Calculated properties

r2SCAN+rVV10 run on Ca2PbHfO6 (P21/c) finished: theoretical density = 7.17 g/cm³, decomposition energy ΔEd (compound minus competing phases) = 10 meV/atom, cohesion energy = 5.99 eV/atom
r2SCAN+U run on LiCoP2O7 (C2, No. 5) finished: average volume per atom = 10.4 A^3/atom
r2SCAN run on NaRe3O2N4 (C2/c, No. 15) finished: bulk modulus B = 107 GPa
r2SCAN run on Na3AgC4 (C2/m) finished: total magnetic moment per atom = 0.00 μ_B/atom
PBE run on intermetallic UOs2Ga2 (Fddd, No. 70) finished: maximum on-site magnetic moment = 0.94 μ_B, μ_0M_s = 0.00 T, magnitude of the spin polarisation P at the Fermi energy = 0.0 %, ferromagnetic stabilization energy relative to the lowest competing magnetic order = -11 meV per magnetic atom
r2SCAN+U+rVV10 run on ordered K0.5Li0.5MnO2 (C2/m, No. 12) finished: maximum on-site magnetic moment = 3.31 μ_B, μ_0M_s = 0.00 T, ferromagnetic stabilization energy relative to the lowest competing magnetic order = -50 meV per magnetic atom
r2SCAN+rVV10 run on strontium calcium antimonide (SrCaSb) (Pnma, No. 62) finished: theoretical density = 4.11 g/cm³, decomposition energy ΔEd (compound minus competing phases) = 86 meV/atom, cohesion energy = 3.36 eV/atom, density of states at the Fermi level = 0.22 per eV per atom
r2SCAN+U run on Ba2MnRuO6 (I4/mmm) finished: total magnetic moment per atom = 0.00 μ_B/atom
r2SCAN+rVV10 run on RbAsF6 (R-3m) finished: heat of formation = -2.69 eV/atom
HSEsol run on silver bromide (Ag2Br3) (P-1, No. 2) finished: average volume per atom = 26.8 A^3/atom
r2SCAN run on intermetallic VGa (P4/mmm, No. 123), without spin polarization finished: heat of formation = -0.26 eV/atom
r2SCAN+rVV10 run on Mg2GeSe4 (I-42m, No. 121) finished: average volume per atom = 27.1 A^3/atom
r2SCAN+rVV10 run on AgInTe2 (Pna21) finished: average volume per atom = 33.5 A^3/atom [lab value: AgInTe2 (I-42d): volume = 33.02 Å³/atom (diffraction)]
rev-vdW-DF2 run on Ti2SCl2 (P-3m1, No. 164), without spin polarization finished: heat of formation = -1.57 eV/atom
r2SCAN run on La9Ni2As6Te2 (R-3m, No. 166) finished: theoretical density = 6.24 g/cm³, decomposition energy ΔEd (compound minus competing phases) = -9 meV/atom, cohesion energy = 5.10 eV/atom, density of states at the Fermi level = 0.22 per eV per atom
PBEsol run on NaBa2NCl2 (P-3m1) finished: heat of formation = -1.57 eV/atom
r2SCAN run on Ba2Ca3Sb3As (P63/mcm, No. 193) finished: heat of formation = -1.15 eV/atom
HSE06 run on BaHf(BO3)2 (R-3c, No. 167) finished: calculated energy gap = 6.70 eV
PBE run on nickel aluminum silicide (Ni2Al2Si) (P-3m1, No. 164) finished: heat of formation = -0.56 eV/atom
PBE run on gadolinium gold oxide (Gd3AuO6) (P-1, No. 2) finished: total magnetic moment per atom = 0.00 μ_B/atom
r2SCAN+D4 run on GeSb3AsTe4 (P3m1, No. 156) finished: total magnetic moment per atom = 0.00 μ_B/atom
r2SCAN run on LiInSi2N4 (Pc) finished: average volume per atom = 10.8 A^3/atom
r2SCAN run on PbLaMgOsO6 (R3) finished: heat of formation = -2.24 eV/atom
r2SCAN run on NiPtF6 (R-3) finished: bulk modulus B = 50 GPa
r2SCAN+rVV10 run on CrAsTe3 (Pmc21) finished: maximum on-site magnetic moment = 3.21 μ_B, μ_0M_s = 0.00 T, ferromagnetic stabilization energy relative to the lowest competing magnetic order = -1 meV per magnetic atom
HSE06 run on indium niobium oxide (InNbO3) (Fd-3m, No. 227) finished: calculated energy gap = 0.00 eV
HSE06 run on half-Heusler ZrPdSn finished: calculated Eg (direct) = 1.46 eV
PBEsol run on NdCuGa3 (I4mm) finished: average volume per atom = 18.0 A^3/atom [lab value: volume = 18.39 Å³/atom (293 K, diffraction)]
r2SCAN run on tantalum vanadium carbide (TaVC2) (P4/mmm, No. 123) finished: total magnetic moment per atom = 0.00 μ_B/atom
r2SCAN run on tantalum carbide (TaC) (P63/mmc, No. 194) finished: bulk modulus B = 336 GPa [lab value: TaC (Fm-3m): bulk modulus = 330 GPa (298 K, isothermal)]
r2SCAN+D4 run on As8S14 (P-1) finished: theoretical density = 2.81 g/cm³, decomposition energy ΔEd (compound minus competing phases) = 132 meV/atom
HSE06 run on NaBO2 (I-42d) finished: calculated Eg (direct) = 8.43 eV